## orthorhombic Sb2Se3
DFT (LDA) results
longitudinal sound velocity: 3.03 km s⁻¹
shear sound velocity: 1.63 km s⁻¹
Debye temperature (ΘD): 180 K
measured: Debye temperature = 240 K (80 K)

## L12 Cu3Au (Pm-3m, cubic)
BEEF-vdW results
longitudinal sound velocity: 3.90 km s⁻¹
shear sound velocity: 1.85 km s⁻¹
Debye temperature (ΘD): 254 K
measured: Debye temperature = 285 K (calorimetric, ordered)

## zincblende HgSe
OFR2 results
longitudinal sound velocity: 2.92 km s⁻¹
shear sound velocity: 1.27 km s⁻¹
Debye temperature (ΘD): 137 K
measured: Debye temperature = 151 K

## cubic Ce3Pd3Bi4 (I-43d, cubic)
RPBE results
longitudinal sound velocity: 3.20 km s⁻¹
shear sound velocity: 1.68 km s⁻¹
Debye temperature (ΘD): 188 K

## NbFeSb (F-43m)
BLYP results
longitudinal sound velocity: 5.38 km s⁻¹
shear sound velocity: 2.89 km s⁻¹
Debye temperature (ΘD): 361 K
measured: Debye temperature = 375 K (polycrystal, calorimetric, C/T vs T² fit below 11 K)

## rocksalt ZrC (Fm-3m, cubic)
DFT (LDA) results
longitudinal sound velocity: 8.39 km s⁻¹
shear sound velocity: 5.07 km s⁻¹
Debye temperature (ΘD): 718 K
measured: longitudinal speed of sound = 8.24 km/s (298 K), Debye temperature = 617 K (NaCl type, 298 K, diffraction, X-ray Debye-Waller factors)

## skutterudite EuRu4Sb12
PBE+D3 results
longitudinal sound velocity: 4.46 km s⁻¹
shear sound velocity: 2.39 km s⁻¹
Debye temperature (ΘD): 275 K
measured: Debye temperature = 262 K (filled skutterudite, single crystal, calorimetric, with separate Einstein mode)

## cubic CsOs2O6 (Fd-3m, cubic)
DFT-PBEsol results
longitudinal sound velocity: 5.82 km s⁻¹
shear sound velocity: 3.38 km s⁻¹
Debye temperature (ΘD): 458 K
measured: Debye temperature = 232 K (β-pyrochlore)

## C16 Zr2Ni (I4/mcm)
DFT-r2SCAN results
longitudinal sound velocity: 4.48 km s⁻¹
shear sound velocity: 1.55 km s⁻¹
Debye temperature (ΘD): 189 K
measured: longitudinal speed of sound = 4.3 km/s (tetragonal CuAl2-type, 300 K, ultrasonic sound velocity), transverse speed of sound = 1.801 km/s (tetragonal CuAl2-type, 300 K, ultrasonic sound velocity), Debye temperature = 240 K (polycrystal, calorimetric, relaxation calorimetry)

## cubic Fe3Si (Fm-3m, cubic)
AM05 results
longitudinal sound velocity: 6.99 km s⁻¹
shear sound velocity: 3.85 km s⁻¹
Debye temperature (ΘD): 574 K
measured: Debye temperature = 477 K

## CsCl-type TlBr (Pm-3m, cubic)
OFR2 results
longitudinal sound velocity: 2.33 km s⁻¹
shear sound velocity: 1.20 km s⁻¹
Debye temperature (ΘD): 128 K
measured: longitudinal speed of sound = 2.142 km/s (CsCl type, single crystal, 298 K, Hill average of single-crystal constants, ultrasonic pulse), transverse speed of sound = 1.096 km/s (CsCl type, single crystal, 298 K, Hill average of single-crystal constants, ultrasonic pulse), Debye temperature = 114 K (from elastic constants)

## Magnéli phase V4O7
DFT-PBE results
longitudinal sound velocity: 8.22 km s⁻¹
shear sound velocity: 4.29 km s⁻¹
Debye temperature (ΘD): 657 K
measured: Debye temperature = 729 K

## rutile MnF2 (P42/mnm)
MS2 results
longitudinal sound velocity: 5.76 km s⁻¹
shear sound velocity: 2.64 km s⁻¹
Debye temperature (ΘD): 364 K
measured: longitudinal speed of sound = 5.71 km/s (rutile, polycrystal), transverse speed of sound = 2.841 km/s (rutile, 300 K, Hill average of single-crystal constants, pulse ultrasonic), Debye temperature = 397.6 K (rutile, 298 K, from elastic constants, from Hill average sound velocities at room temperature, resonance)

## A15 V3Ga
DFT-r2SCAN results
longitudinal sound velocity: 5.84 km s⁻¹
shear sound velocity: 3.19 km s⁻¹
Debye temperature (ΘD): 439 K
measured: Debye temperature = 310 K (0 K, calorimetric, argon-quenched from 1250 °C)

## CsCl-type CsBr
revPBE+D3 results
longitudinal sound velocity: 2.28 km s⁻¹
shear sound velocity: 1.33 km s⁻¹
Debye temperature (ΘD): 126 K
measured: longitudinal speed of sound = 2.491 km/s (CsCl type, single crystal, 286 K, Hill average of single-crystal constants, ultrasonic pulse), transverse speed of sound = 1.408 km/s (CsCl type, single crystal, 298 K, Hill average of single-crystal constants, ultrasonic pulse), Debye temperature = 151 K (CsCl type, 298 K)

## cubic Cr (Im-3m, cubic)
DFT (LDA) results
longitudinal sound velocity: 7.80 km s⁻¹
shear sound velocity: 4.14 km s⁻¹
Debye temperature (ΘD): 616 K
measured: longitudinal speed of sound = 6.5 km/s (298 K), transverse speed of sound = 4005 m/s (293 K), Debye temperature = 630 K (compiled low-temperature limit)

## cubic TiRh3 (Pm-3m, cubic)
PBE+D3 results
longitudinal sound velocity: 6.44 km s⁻¹
shear sound velocity: 3.66 km s⁻¹
Debye temperature (ΘD): 500 K
measured: Debye temperature = 526 K (calorimetric)

## skutterudite IrSb3
LAK results
longitudinal sound velocity: 4.51 km s⁻¹
shear sound velocity: 2.69 km s⁻¹
Debye temperature (ΘD): 296 K
measured: longitudinal speed of sound = 4675 m/s (skutterudite, 298 K, ultrasonic), transverse speed of sound = 2717 m/s (skutterudite, 298 K, ultrasonic), Debye temperature = 303 K (skutterudite)

## rocksalt NaF
revTPSS results
longitudinal sound velocity: 5.58 km s⁻¹
shear sound velocity: 3.37 km s⁻¹
Debye temperature (ΘD): 475 K
measured: longitudinal speed of sound = 5.663 km/s (NaCl structure, polycrystal, derived from elastic constants and density, VRH average), transverse speed of sound = 3.34 km/s (rock salt, polycrystal), Debye temperature = 492 K (from elastic constants at 4.2 K)

## cubic CoSb3 (Im-3, cubic)
RPBE results
longitudinal sound velocity: 4.57 km s⁻¹
shear sound velocity: 2.75 km s⁻¹
Debye temperature (ΘD): 312 K
measured: longitudinal speed of sound = 4.59 km/s, transverse speed of sound = 2.64 km/s, Debye temperature = 307 K (skutterudite)

## chalcopyrite CdSiP2
rev-vdW-DF2 results
longitudinal sound velocity: 5.74 km s⁻¹
shear sound velocity: 3.14 km s⁻¹
Debye temperature (ΘD): 373 K
measured: Debye temperature = 282 K (chalcopyrite)

## tetragonal CuInTe2 (I-42d, tetragonal)
BEEF-vdW results
longitudinal sound velocity: 3.33 km s⁻¹
shear sound velocity: 1.78 km s⁻¹
Debye temperature (ΘD): 184 K
measured: longitudinal speed of sound = 3.52 km/s (at room temperature, by ultrasonic pulse-echo, on a polycrystal), transverse speed of sound = 1.85 km/s (at room temperature, by ultrasonic pulse-echo, on a polycrystal), Debye temperature = 195 K (calorimetric, specific heat)

## tetragonal ZrSiS (P4/nmm, tetragonal)
rev-vdW-DF2 results
longitudinal sound velocity: 7.24 km s⁻¹
shear sound velocity: 4.36 km s⁻¹
Debye temperature (ΘD): 557 K

## hexagonal close-packed Os
vdW-DF3-opt2 results
longitudinal sound velocity: 5.88 km s⁻¹
shear sound velocity: 3.47 km s⁻¹
Debye temperature (ΘD): 473 K
measured: longitudinal speed of sound = 5750 m/s (polycrystal, 293 K), transverse speed of sound = 3340 m/s (hcp), Debye temperature = 500 K (0 K)